DFT results

sodium chromium oxide (Na7Cr5O12) in C2/m, #12 by r²SCAN => net magnetic moment μ 0.54 μB/atom
lanthanum pentanickel (LaNi5) in P6/mmm, #191, constrained to the LuNi5 lattice by PBEsol => net magnetic moment μ 0.19 μB/atom
intermetallic PdNi in P-6m2, #187, ε_biax = -1.5% in the (10-10) plane by LDA => net magnetic moment μ 0.52 μB/atom
erbium niobium carbide (ErNbC2) in R-3m, #166 by PBEsol => net magnetic moment μ 0.69 μB/atom
Fe3CoPt3Ni5 in Pmm2 by PBE => net magnetic moment μ 1.29 μB/atom
intermetallic FeNiSn2 in P6/mmm, #191 by PBE => net magnetic moment μ 0.44 μB/atom
Co9BaAs3P2 in P63/mmc, #194 by PBE => net magnetic moment μ 0.00 μB/atom
strontium manganese chromium oxide (SrMn3Cr4O12) in Im-3, #204 by r²SCAN => net magnetic moment μ 1.15 μB/atom
Sr2ZrRuO6 in I4/m, +3.6% biaxial strain in the (001) plane, other dimensions held by r²SCAN => net magnetic moment μ 0.20 μB/atom
Ba2MnGaO5 in Ima2 by r²SCAN => net magnetic moment μ 0.44 μB/atom
VBaO2S in Pmm2, #25, uniaxially strained by +1.5% along [010] by PBEsol => net magnetic moment μ 0.16 μB/atom
intermetallic Fe4Co3Ni in Cmmm, #65 by PBEsol => net magnetic moment μ 2.14 μB/atom
lithium cobalt phosphate (LiCoPO4) in I-4, #82 by LDA+U => net magnetic moment μ 0.43 μB/atom [measured: LiCoPO4 (olivine, orthorhombic, Pnma): saturation moment per atom 0.5143 μB (along b, pulsed-field magnetization)]
1T-VTe2 in P-3m1 by r²SCAN => net magnetic moment μ 0.45 μB/atom
double perovskite MoCoBa2O6 by LDA => net magnetic moment μ 0.30 μB/atom
intermetallic Mn2Co3Ni3 in Pmm2, #25 by PBEsol => net magnetic moment μ 0.86 μB/atom